First-principles data

carborundum (SiC) (space group P3m1) / PET-OMAD-S (machine-learned potential) / atomic volume: 10.7 Å³ per atom [measured: SiC (27-layer polytype, R3m): volume 10.34 Å³/atom (diffraction)]
GaBiI (space group P-3m1) / PBE+D3(BJ) / atomic volume: 30.6 Å³ per atom
Li2NbSbO6 (space group R3), on the lattice of Li2NbBiO6 / DFT-PBEsol / average nearest-neighbor distance: 2.004 angstrom / average distance from the Sb site to its 6 nearest neighbors: 2.021 angstrom
Ba2CaNi3O6 (space group Fmmm) / PBE+U / cell length a: 8.626 angstrom / lattice parameter b: 11.63 angstrom / c: 14.44 angstrom